First-principles data

At the PBEsol level, Cu4Ge2Se3S3 in Pm, #6 shows a volume of 20.6 Å³/atom.
According to PET-OMat-S+D3(BJ) (machine-learned potential), C4H3N3 in Pc, #7 has a volume of 11.0 Å³/atom. In experiments on C4H3N3 (Pc), the volume is 10.74 Å³/atom (158 K, diffraction).
According to MACE-MPA-0 (machine-learned potential), the potassium lanthanum titanium oxide KLaTi2O6 in Amm2, #38 (initial space group Cm) has a volume of 12.3 Å³/atom.
According to HSE12s, Sc4ZrAg5 in P4/mmm has a volume of 20.4 Å³/atom.
According to PBEsol, Mn3Pt7 in C2/m (spins alternating (010) planes) has a volume of 14.4 Å³/atom.
According to r²SCAN, zircon-type ScVO4 in I4_1/amd, #141 has a volume of 11.8 Å³/atom. When it is measured, the volume is 11.79 Å³/atom (296 K, diffraction).
According to PBEsol, the cesium lutetium indium iodide Cs2LuInI6 in P4/mmm, #123 (P4/mmm configuration, 67% heteroatomic pairs) has a volume of 47.1 Å³/atom.
According to PBEsol, the silver gold phosphide AgAu5P in P4/mmm, #123 has a volume of 17.3 Å³/atom.
At the PET-OMat-S (machine-learned potential) level, the lithium manganese aluminum oxide Li2MnAlO4 in Pmn2_1, #31 shows a volume of 10.8 Å³/atom.
According to HSE06, MnFe7 in Im-3m (remark: doubtful) has a volume of 12.9 Å³/atom.
According to MS0, NaCl-type InP has a volume of 20.7 Å³/atom. Experimentally, InP (F-43m) has a volume of 25.27 Å³/atom (diffraction).
According to SevenNet-l3i5 (machine-learned potential), the yttrium tantalum niobium oxide Y2TaNbO8 in P2, #3 has a volume of 12.7 Å³/atom.
At the r²SCAN level, the lutetium cobalt gallium oxide LuCoGaO4 in Cm, #8 shows a volume of 11.9 Å³/atom.
According to rev-vdW-DF2, CdPb2ZnO4 in Imm2 has a volume of 18.6 Å³/atom.
According to r2SCAN+rVV10, BaPbTa2Se6 in P4/mmm has a volume of 25.8 Å³/atom.
According to HSE06, the Ni-Ti compound NiTi in P-3, #147 (-2% (0001) biaxial strain) has a volume of 13.2 Å³/atom. Experimentally, unstrained NiTi (P-3) has a volume of 13.66 Å³/atom (diffraction).